r2SCAN+D4 predicts that monoclinic gallium telluride (remark: the highest of several in any direction) has a ν_LO(Γ) of 277 cm-1.
r2SCAN predicts that rock-salt strontium oxide has a maximum phonon frequency at Γ with the non-analytical term correction of 470 cm-1 and a ν_LO(Γ) of 470 cm-1. Measurements on SrO (Fm-3m) find a zone-centre LO phonon of 14.47 THz, or 482.7 cm⁻¹ (rock salt, 300 K, inelastic neutron scattering).
LAK gives tetragonal dimanganese boride in I4/mcm a lattice parameter along the a axis of 5.345 Å and a cell parameter along the c axis of 4.351 Å. In the lab, it shows a = 5.149, c = 4.209 Å (tetragonal).
LAK gives AuYGe in P63mc a longitudinal wave velocity v_l of 4.09 km/s, a shear wave velocity of 2.25 km/s and a Debye characteristic temperature of 267 K. In the lab, AuYGe (P63mc) shows a Debye temperature of 289 K (calorimetric, T^3 term of the low-temperature specific heat).
PBE+D3 gives filled skutterudite Os4EuSb12 a computed electronic band gap of 0.00 eV.
vdW-DF3-opt2 gives orthorhombic CaZrO3 in Pnma a lattice parameter along the a axis of 5.769 Å, a b of 8.002 Å and a cell parameter along the c axis of 5.567 Å. Experiment gives it a = 5.761, b = 8.021, c = 5.594 Å (on the paper's own axes).
r2SCANh predicts that α-manganese molybdate has a lattice parameter along the a axis of 10.479 Å, a b of 9.483 Å, a cell parameter along the c axis of 7.140 Å and a lattice parameter β of 106.42 °. As measured, MnMoO4 (C2/m) has a = 10.469, b = 9.516, c = 7.143 Å (single crystal, single-crystal X-ray diffraction, on the paper's own axes).
revPBE predicts that NdN (neodymium nitride) in Fm-3m has a lattice parameter along the a axis of 5.193 Å. Experiment gives it a = 5.15 Å (NaCl type).
r2SCAN gives wurtzite beryllium oxide an elastic stiffness c33 of 491 GPa and an elastic stiffness c44 of 147 GPa. When BeO (P63mc) is measured, the C33 is 494 GPa (bromellite) and the C44 is 153 GPa (bromellite, 298 K).
HSE06 gives 2H-WSe2 in P63/mmc an average volume per atom of 23.6 A^3/atom. In the lab, WSe2 (P63/mmc) shows a volume of 20.15 Å³/atom (diffraction).
rVV10 predicts that Ag2KPS4 in I-42m has a lattice parameter along the a axis of 6.696 Å and a cell parameter along the c axis of 8.213 Å. In experiments on it, a = 6.647, c = 8.169 Å (diffraction).
RPBE gives perovskite potassium zinc fluoride an optical dielectric constant of 2.32. Experimentally, it has an electronic permittivity of 2.17 (single crystal, infrared reflectivity at room temperature).